Simulation summary

When a (001) slab of CsAgCl2 (P4/nmm, tetragonal) (film 9.7 angstroms in thickness) is calculated with HSE, the electron affinity is 2.25 eV.

When neutral V_Pt (14-fold site) in Pt3Ni4Ge4 (P3m1, trigonal) (33-atom supercell) is calculated with r²SCAN, the density of states within about 0.4 eV of the Fermi energy is 0.470 states/eV per atom.

We ran GGA-PBEsol on a (100) slab of TiRuAgAl (I-4m2, tetragonal) (film 3.7 angstroms in thickness) and found that its surface energy σ is 1.65 J/m2.

When 4H-silver (P6_3/mmc, hexagonal) is calculated with DFT-LDA, the density of states within about 0.4 eV of the Fermi energy is 0.263 states/eV per atom.

We ran r2SCAN+SOC on neutral V_Te in a sheet of LaTe2S (32-atom cell, chemical potentials of the pure elements) (remark: doubtful: it includes the strain energy of another functional's geometry) and found that its formation enthalpy is 0.43 eV.

When Tl3TaS3Se (R3m, rhombohedral) is calculated with HSE, the unit cell dimension a is 10.95 Å and the c is 7.045 Å.

We ran GGA-PBEsol on neutral Zr_Cu in Zr2CuP (Amm2, orthorhombic) (28-atom cell, chemical potentials of the pure elements) and found that its formation enthalpy is 1.98 eV.

We ran GGA-PBEsol on Sr2Cu2CoO2S2 (I4/mmm, tetragonal) and found that its density of states within about 0.2 eV of the Fermi energy is 0.370 states/eV per atom, its spin polarization P close to the Fermi level is -66.13 % and its largest on-site spin moment is 1.558 μ_B. Experiment gives Sr2Cu2CoO2S2 (I4/mmm) an ordered moment of 3.8 μB (for Co, 5 K, powder neutron diffraction).

When a (110) slab of Nb2Ru3In (P4/mmm, tetragonal) (film 4.5 angstroms in thickness) is calculated with HISS, the electron work function is 4.60 eV.

When CsTiTeSe (Cc, monoclinic) is calculated with SCAN+rVV10, the atomic volume is 37.9 Å³/atom.

When the (101) surface of Sc5PtAu4 (P4/mmm) (13.2 Å film) is calculated with GGA-PBEsol, the electron work function is 3.62 eV.

We ran HSE on a (11-20) slab of BaNiO3 (barium nickelate) (P6_3mc, hexagonal) (film 8.4 angstroms in thickness) and found that its electron affinity is 3.98 eV.

When AlPTe2Se2 (P1, triclinic) is calculated with DFT-LDA (remark: doubtful: it relaxed to a cell whose proportions differ from the given one's by over 8%), the atomic volume is 27.3 Å³/atom.

When a (100) slab of IrGa2O6 (Pnnm, orthorhombic) (film 9.0 angstroms in thickness) is calculated with r²SCAN, the electron work function is 7.06 eV.

When a (001) slab of ZnVO3 (P-1, triclinic) (film 5.0 angstroms in thickness) is calculated with PET-OMat-S (machine-learned potential), the surface energy σ is 0.43 J/m2.

When Ni substituting for Mn in BaSrMn2O5 (P4/mmm) (1 in 8) is calculated with PBEsol+DMFT (remark: not the ground state), the largest local d moment surviving at long times in the paramagnet is 3.747 μ_B and the highest instantaneous on-site magnetic moment of the d electrons is 3.857 μ_B.